Calculated properties

## M-type TaYO₄
DFT-PBE results
cell length a: 7.029 Å
lattice parameter b: 11.07 Å
lattice parameter c: 5.095 Å
measured: b = 10.922 Å (powder X-ray diffraction, on the paper's own axes)

## Zn₂SeS (P4̄m2)
r2SCANh results
remark: doubtful: it includes the strain energy of another functional's geometry
energy of mixing ΔE_mix (reference states: ZnS and ZnSe, both in space group F4̄3m): 8.092 meV per atom

## Ni₂CoSi₆ (P3̄m1), (112̄0)-oriented surface, film thickness 3.8 Å
DFT-PBE results
remark: doubtful
density of states N(E) averaged over approximately EF ± 0.2 eV: 0.456 states/eV per atom

## InCuSSe (P3m1), (112̄0)-oriented surface, film thickness 4.0 Å
DFT-PBEsol results
electron affinity: 4.05 eV

## NiVSi (F4̄3m), (1 1 0)-oriented surface, film thickness 5.8 Å
DFT-r2SCAN results
remark: doubtful
computed band gap: 0.00 eV

## Fe₂Cr (Fmmm), (0 0 1)-oriented surface, film thickness 11.8 Å
DFT-PBEsol results
remark: not the ground state
net magnetic moment μ: 1.25 μ_B/atom

## HgCdRb₂F₆ (Fm3̄m)
TPSS results
remark: doubtful
hole effective mass mh* harmonically averaged over directions: 0.953 m₀

## GeSb₂SeTe₃, neutral Te vacancy (next to 3 Ge and 3 Sb) in a sheet, periodic cell with 28 atoms
DFT-PBEsol results
remark: doubtful
ionization potential: 5.08 eV

## YSc2In2N5 (R3m), neutral Y-on-In antisite (site 1 of 2), 30-atom cell
DFT-PBE results
computed widest gap in the density of states around EF: 1.227 eV
computed energy gap between occupied and unoccupied states: 1.227 eV

## alpha-SnSe (Pnma), 2D sheet, N = 4 layers
DFT (LDA) results
ionization potential: 4.59 eV
measured: SnSe (orthorhombic (GeS-type, Pnma)): ionisation energy = 4.92 eV ((100) face, XPS secondary cut-off)

## SnTiTe₄ (P3m1), Ti-site vanadium, 1/4 substitution
PBE+D3(BJ) results
density of states N(E) averaged over approximately EF ± 0.4 eV: 0.627 states/eV per atom
spin polarization ratio near the Fermi energy: 18.34 %
net spin magnetic moment per cell: 1.979 Bohr magnetons
largest atomic spin magnetic moment: 1.716 Bohr magnetons

## AlCrO₂Cl₂ (Pmm2), 2D sheet, N = 2 layers
DFT-r2SCAN results
net magnetic moment μ: 0.50 μ_B/atom

## MoWSe₃Te (C2/m), 2D sheet, 1L nanosheet
rev-vdW-DF2 results
average electron effective mass: 0.53 m₀

## WS₂, 2D sheet, -2% in-plane biaxial strain
RPBE results
ionization potential: 5.49 eV

## SnSiO₄ (Cmmm), (0 1 0)-oriented surface, film thickness 6.5 Å
DFT-PBE results
ionization potential: 7.51 eV

## skippenite (Bi₂Se₂Te) (R3̄m), 2D sheet, N = 2 layers
PBE0@PBE results
ionization potential: 6.08 eV

## Ag₃Ti (Pm3̄m), (1 1 1)-oriented surface, film thickness 7.1 Å
DFT (LDA) results
remark: doubtful: it includes the strain energy of another functional's geometry
E_surf: 1.37 J/m²

## AlGaInAs₃ (P3m1), (112̄0)-oriented surface, film thickness 6.2 Å
DFT-HSE06 results
ionization potential: 5.54 eV

## rock-salt NaF (Fm-3m)
DFT-PBEsol results
computed widest gap in the density of states around EF: 6.189 eV
computed energy gap between occupied and unoccupied states: 6.189 eV
measured: band gap = 11.5 eV (approximate value)

## Sc2AlBP4 (Cm)
DFT-r2SCAN results
V/N: 19.3 Å3/atom

## WTaS₄ (Cm)
DFT-PBE results
remark: doubtful: it includes the strain energy of another functional's geometry
formation enthalpy: -1.01 eV atom⁻¹

## alpha-SnO, neutral H in an interstitial position, periodic cell with 32 atoms
PBE+D3(BJ) results
density of states N(E) averaged over approximately EF ± 0.4 eV: 0.074 states/eV per atom

## CdPSe₃ (R3̄)
rev-vdW-DF2 results
average electron effective mass: 0.17 m₀

## Sr2RuSnO6 (I4/m)
DFT-PBE results
remark: not the ground state
cell length a: 5.676 Å
lattice parameter c: 8.195 Å

## fergusonite NbYO₄, (1 1 0)-oriented surface, film thickness 9.6 Å
MACE-MPA-0 (machine-learned potential) results
E_surf: 1.09 J/m²

## Li11Mg (P-6m2), Zn substituting for Li (site 4 of 6), 1 in 44
DFT-PBEsol results
cell length a: 3.068 Å
lattice parameter c: 29.68 Å
average distance from the dopant site to its 12 nearest neighbors: 2.980 Å
lattice volume change on a per-atom basis: -1.986 %

## MgNaBO₃ (C2/c), neutral Mg-on-Na antisite, 36-atom simulation cell, with respect to the elemental phases
DFT-PBE results
remark: doubtful: it includes the strain energy of another functional's geometry
E_f: 2.34 eV

## rock-salt MgO, neutral Mg vacancy, O-rich limit, 32-atom supercell
SCAN results
remark: doubtful: it includes the strain energy of another functional's geometry
E_f: 3.13 eV

## In₄NPAs₂ (R3m), (112̄0)-oriented surface, film thickness 8.1 Å
PET-OMat-S (machine-learned potential) results
E_surf: 0.33 J/m²

## α-quartz SiO₂ (P3₁21), (0001)-oriented surface, film thickness 10.9 Å
HSE06@PBE results
computed band gap: 5.66 eV
measured: bulk SiO2 (quartz, P3121): band gap = 9.0 eV (approximate)

## TaNb2C3 (R32)
AM05 results
V/N: 11.4 Å3/atom

## Cu₂SrO₃ (Cmmm), (1 0 0)-oriented surface, film thickness 9.8 Å
WC results
density of states N(E) averaged over approximately EF ± 0.2 eV: 0.573 states/eV per atom